1. rhombohedral Ti2Pd2AlP [R3m]: DFT-PBE density ρ 5.893 g/cm3, average nearest-neighbour interatomic distance 2.540 Å, lattice parameter a 4.170 Å, c-axis length 20.57 Å, avg. NN distance at the Pd site (8 neighbors) 2.560 Å
2. tetragonal ordered HgS0.5Se0.5 [P-4m2]: DFT-PBE (remark: without LO-TO splitting) highest-frequency Γ mode without LO–TO splitting 209 1/cm
3. monoclinic SiGe5 [P2_1]: GFN1-xTB (tight binding) lowest optical phonon frequency at Γ (imaginary shown as negative) 54.46 1/cm
4. MgSc2S4 [Fd-3m]: DFT-PBEsol lattice parameter a 10.57 Å, density ρ 2.724 g/cm3, average nearest-neighbour interatomic distance 2.473 Å [expt.: a = 10.627 Å (diffraction)]
5. rocksalt NaCl: DFT-PBE hole effective mass (harmonic mean over directions) 1.367 m0
6. B2 AuMg [Pm-3m]: revPBE (remark: without LO-TO splitting) highest-frequency Γ mode without LO–TO splitting 181 1/cm
7. orthorhombic BAlAsSb [Pmm2]: revPBE calculated bandgap 0.00 eV
8. Ge2SbAlTe5 [P3m1]: rVV10 calculated bandgap 0.00 eV
9. trigonal ZnSiN2 [P3m1], +3% biaxial strain in the (11-20) plane, other dimensions held: DFT-PBE (remark: without LO-TO splitting) highest-frequency Γ mode without LO–TO splitting 932 1/cm
10. zinc-blende ZnSe [F-43m], +1% uniaxial strain along [111]: GW (G0W0 from PBE) calculated bandgap 2.31 eV [expt.: ZnSe (F-43m): band gap = 2.7 eV (p-type)]
11. CoNi4Si10 [I4/mmm], +1% biaxial strain in the (001) plane: PET-OMat-S (machine-learned potential) strain energy 1.189 meV atom⁻¹, average in-plane normal stress (+ tensile, − compressive) 1.462 GPa
12. monoclinic PtPd2IrSi4 [Pm]: DFT-PBEsol density ρ 10.18 g/cm3, average nearest-neighbour interatomic distance 2.415 Å, lattice parameter a 5.505 Å, unit cell dimension b 3.512 Å, c-axis length 6.014 Å, conventional unit-cell parameter β 90.42 deg
13. WSeTe, ultrathin sheet: HSE06@PBE electron affinity 3.31 eV
14. triclinic InFeMo2O8 [P1]: PBE+U net magnetization 0.42 Bohr magnetons per atom
15. alpha-Ta5Si3: DFT (LDA) average DOS within approximately ±0.4 eV of the Fermi level 0.381 states/eV per atom
16. orthorhombic ordered CsGeBr1.5I1.5 [Pmmm]: MACE-MPA-0 (machine-learned potential) V/N 39.9 Å^3/atom
17. orthorhombic SiSe2: GW (G0W0 from PBE) calculated bandgap 3.16 eV [expt.: SiSe2 (phase not stated): band gap = 2.4 eV]
18. rocksalt BN: non-SCC DFTB+LJ (tight binding) (remark: doubtful: it includes the strain energy of another functional's geometry) structural energy difference relative to the P63/mmc form 2879 meV atom⁻¹
19. moncheite (PtTe2), +3% uniaxial strain along [0001]: r2SCAN+D3(BJ) avg. transverse strain εT -0.415 %
20. rhombohedral ordered Sc0.5Ga0.5N [R-3m], on the lattice of ScInN2: DFT (r2SCAN) (remark: without LO-TO splitting) highest-frequency Γ mode without LO–TO splitting 544 1/cm
21. ordered SnS1.5Se0.5, ultrathin sheet, +2% biaxial strain in its plane: DFT (LDA) (remark: doubtful) electron affinity 5.55 eV
22. Cd4MnS5 [R3m], -3% biaxial strain in the (0001) plane: DFT (r2SCAN) largest local magnetic moment (spin contribution) 4.362 Bohr magnetons
23. YMnGe3 [Cmmm]: DFT-PBE lattice parameter a 4.136 Å, unit cell dimension b 22.41 Å, c-axis length 4.146 Å
24. monoclinic ordered Mo0.25W0.75Si2 [C2/m]: MACE-MPA-0 (machine-learned potential) incompressibility 295 GPa